At the r2SCAN meta-GGA level, orthorhombic ScLaO₃ shows an atomic volume of 13 Å³ per atom. As measured, ScLaO3 (Pnma) has a volume of 13.31 Å³/atom (diffraction).
At the r²SCAN+rVV10 with HSE06 band edges level, a cubic BaO(100)/tetragonal SrTiN₂(001) stack shows a VBO (film − the substrate) of -1.25 eV and a CBO (film − the substrate) of 0.0632 eV.
At the r2SCAN meta-GGA level, a (100) slab of monoclinic Pb₂O₃ (P2₁/c) shows an ionization potential of 5.7 eV.
At the r²SCAN+rVV10 with HSE06 band edges level, the cubic TiN(100)/tetragonal ZnAl₂Se₄(100) interface (remark: this method failed a lab check: a barrier's change between two metals on one substrate) shows a Schottky barrier to the conduction band of 0.0935 eV and a Schottky barrier to the valence band of 3.14 eV.
At the r²SCAN+rVV10 with HSE06 band edges level, an orthorhombic Rh₂S₃(100)/cubic BaSnO₃(110) stack, fit 2 shows a VBO (film − the substrate) of 2.37 eV and a CBO (film − the substrate) of 0.933 eV.
At the r²SCAN+rVV10 level, cubic PrHg(100) on a monoclinic Cu₂SiS₃(010) substrate (remark: this method failed a lab check: work of separation) shows a work of separation per unit area of 2.37 J/m^2.
According to r²SCAN+rVV10 with HSE06 band edges, a PtTeS/HfSSe van der Waals heterostructure (remark: this method failed a lab check: barrier for holes) has a VBO (bottom layer − the top layer) of 0.245 eV.
According to r2SCAN meta-GGA, the a-ZrO₂–CrPt interface (remark: a learned potential made the glass) has a work function of the separated electrode of 4.37 eV and an unrelaxed W_ad of 2.62 J/m^2.
According to r²SCAN+rVV10 with HSE06 band edges, a trigonal BaZnO₂(011̄2)/cubic BaSnO₃(110) stack has a VBO (film − the substrate) of 1.00 eV and a CBO (film − the substrate) of 2.40 eV.
At the r²SCAN+rVV10 level, cubic Ag(100) on a rhombohedral NaInSe₂(101̄4) substrate shows a smallest cross-interface atomic separation of 2.82 Å and an interfacial dipole of 0.344 eV.
At the r²SCAN+rVV10 with HSE06 band edges level, Cmcm Pd3Te2(110) on P63/mmc LaSeF(10-10) (remark: this method failed a lab check: a barrier's change between two metals on one substrate) shows a Schottky barrier to the conduction band of 1.43 eV and a Schottky barrier to the valence band of 1.02 eV.
According to r²SCAN+rVV10, rhombohedral RbSmO₂(101̄4) on a cubic SrTiO₃(110) substrate has a work of separation per unit area of 0.632 J/m^2, a smallest cross-interface atomic separation of 2.43 Å and an interfacial dipole of -1.39 eV.